DFT results

SCAN run on LiBa4B3N6 (Im-3m, #229) finished: cell volume per atom = 17.2 Å³ per atom
r2SCAN run on Sn4Ge7Pb (P3m1, #156) (remark: without LO-TO splitting) finished: ω_max(Γ) = 257 cm-1
PBEsol run on PtZn2Al intermetallic (Pmmn, #59) finished: bulk modulus = 145 GPa
r2SCAN run on CsAuH2 (R-3m) (remark: doubtful: it relaxed to a cell whose proportions differ from the given one's by over 8%) finished: cell volume per atom = 28.6 Å³ per atom
TM run on Nb2Mo3 intermetallic (R-3m, #166) finished: cell volume per atom = 16.4 Å³ per atom
PET-MAD-S 1.6 (machine-learned potential) run on Zr2LiAu intermetallic (P4/mmm, #123) (remark: doubtful: it relaxed to a cell whose proportions differ from the given one's by over 8%) finished: lowest Γ-point phonon frequency excluding acoustic modes (imaginary reported as negative) = 69.47 cm-1
LDA run on Au2MgZn (P4/mmm) (remark: without LO-TO splitting) finished: ω_max(Γ) = 275 cm-1
WC run on ruthenium zirconium silicide Ru3Zr2Si (P-3m1, #164) (remark: doubtful: it includes the strain energy of another functional's geometry) finished: enthalpy of mixing ΔH_mix from the Pm-3m end members RuSi and RuZr = -22.88 meV/atom
optB88-vdW run on WTaRh6 intermetallic (P-6m2, #187) (remark: doubtful: it includes the strain energy of another functional's geometry) finished: E_form = -0.43 eV atom⁻¹
LDA (VWN) run on Fe3Co4Ge (P4/mmm) finished: N(E) within ~0.2 eV of EF = 0.910 states/eV per atom, degree of spin polarisation around EF = -58.01 %, maximum site-projected spin moment = 2.775 Bohr magnetons
r2SCAN run on In5PSb4 (R3m, #160) (remark: without LO-TO splitting) finished: ω_max(Γ) = 297 cm-1
HSE06+D3(BJ) run on Al2SeSH2 (P1) (remark: doubtful: the cell isn't fully relaxed) finished: bulk modulus = 19 GPa
r2SCAN run on Ga2AlNP2 (I-4m2, #119), +1.5% strain applied along the [001] axis finished: cell volume per atom = 17.1 Å³ per atom
PBEsol run on Sc3Ru2Au (Cmmm) finished: bulk resistivity at room temperature = 6.0 uOhm cm
r2SCAN run on Sr2SnBi2 intermetallic (Cmc21, #36) finished: cell volume per atom = 36.6 Å³ per atom
r2SCAN run on Ag2TlInI4 (P2/m) finished: ρ = 6.194 g cm⁻³, average nearest-neighbour interatomic distance = 3.181 Å, unit-cell parameter a = 7.824 Å, b = 4.529 Å, c-axis length = 8.306 Å, conventional unit-cell parameter β = 108.3 °
rev-vdW-DF2 run on WPt2Se4Te2 (C2/m) finished: N(E) within ~0.2 eV of EF = 0.828 states/eV per atom
PBEsol run on indium gallium nitride In2Ga5N7 (I-4m2, #119) finished: E_form = -0.38 eV atom⁻¹
WC run on Ti3Ni2Ga intermetallic (P4/mmm, #123), using the Sc3Ni2Ga cell parameters finished: N(E) within ~0.2 eV of EF = 1.317 states/eV per atom, degree of spin polarisation around EF = 10.79 %, maximum site-projected spin moment = 0.608 Bohr magnetons
PBEsol run on tungsten titanium nitride WTi3N4 (P3m1, #156) finished: lowest Γ-point phonon frequency excluding acoustic modes (imaginary reported as negative) = 56.99 cm-1
PET-OMat-S (machine-learned potential) run on PdTe2 (P-3m1), -1.5% uniaxial strain along [0001] finished: cell volume per atom = 25.2 Å³ per atom [experiment: unstrained PdTe2 (P-3m1): volume 23.90 Å³/atom (113 K, diffraction)]
PBEsol run on BaSrCa2Zn2Te6 (Amm2, #38) finished: static dielectric constant ε0 = 14.9
MS1 run on Na3Ag3As2 (R-3m) finished: E_form = -0.33 eV atom⁻¹
SCAN+rVV10 run on V4CrMn intermetallic (P4/mmm, #123) finished: cell volume per atom = 12.2 Å³ per atom
MACE-MPA-0 (machine-learned potential) run on RuPt4 intermetallic (I4/m, #87) finished: E_form = 0.00 eV atom⁻¹
r2SCAN run on B33 HfNi finished: N(E) within ~0.2 eV of EF = 0.573 states/eV per atom, average band velocity magnitude at EF = 3.558 10⁵ m/s
r2SCAN run on barium hafnium nitride BaHfN2 (P4/nmm, #129) finished: cell volume per atom = 17.8 Å³ per atom
PET-MAD-S 1.6+D3(BJ) (machine-learned potential) run on InAl3Sb2As2 (Cm) finished: cell volume per atom = 26.9 Å³ per atom
PET-MAD-S 1.6 (machine-learned potential) run on KCdI2Br (P4/mmm, #123) finished: c44 = 9.11 GPa, Poisson's ratio from the Hill-averaged bulk and shear moduli = 0.296, longitudinal sound speed in the polycrystalline material = 3.000 km/s, vt (polycrystal) = 1.614 km/s, Debye temperature from elastic wave velocities = 159.0 K
PBEsol run on PNSe (P32, #145) finished: Debye temperature from elastic wave velocities = 350.3 K
DD-RSH-CAM run on Na2CaO2 (P-3m1) finished: calculated Eg^dir = 5.963 eV
PBEsol run on tantalum niobium phosphide TaNbP2 (Pmm2, #25) finished: N(E) within ~0.2 eV of EF = 0.109 states/eV per atom